{"formula": "LaInO3 (lanthanum indium oxide)", "sg": "P21/m", "xc": "DFT-PBEsol", "calculated E_gap [eV]": 2.4}
{"formula": "hafnium titanium tin sulfide HfTiSnS6", "sg": "Cm", "xc": "HSE06+D3", "remark": "doubtful: the k-points may have missed a band edge, or a crossing of bands", "calculated E_gap [eV]": 1.5}
{"formula": "FeCoNi3", "sg": "Cmcm", "case": "(001) surface, 5.2 Å film", "xc": "HISS", "calculated E_gap [eV]": 0.0}
{"formula": "HfTaS2TeSe", "case": "nanosheet", "xc": "DFT-PBEsol", "calculated E_gap [eV]": 0.0}
{"formula": "Pt5In", "case": "(010) film, about 8 Å thick ({110} on the underlying cubic axes), with Au for the outermost Pt", "xc": "DFT-r2SCAN", "calculated E_gap [eV]": 0.0}
{"formula": "intermetallic Ti4TaRu3Cu2", "sg": "R3m", "xc": "DFT-PBEsol", "calculated E_gap [eV]": 0.0}
{"formula": "Ga5P2Sb3", "sg": "Imm2", "case": "(100) facet, slab thickness = 4.1 Å", "xc": "DFT-HSE06", "calculated E_gap [eV]": 2.0, "experiment": "GaP0.40Sb0.60 (alloy, zinc blende, F-43m): band gap 1.04 eV (film, 300 K, spectroscopic ellipsometry)"}
{"formula": "HgSbTeI", "sg": "Cm", "xc": "HISS", "calculated E_gap [eV]": 1.6}
{"formula": "barium uranium nickel oxide Ba2UNiO6", "sg": "Fm-3m", "xc": "HISS", "calculated E_gap [eV]": 4.3}
{"formula": "intermetallic YLu2Ni3In3", "sg": "Amm2", "xc": "WC", "calculated E_gap [eV]": 0.0}
{"formula": "Ti8Ta", "sg": "I4/mmm", "case": "(110) surface, 12.2 Å film", "xc": "optPBE-vdW", "calculated E_gap [eV]": 0.0}
{"formula": "ScZrPtPd", "sg": "F-43m", "case": "(110) surface, 7.0 Å film", "xc": "DFT-HSE06", "calculated E_gap [eV]": 0.0}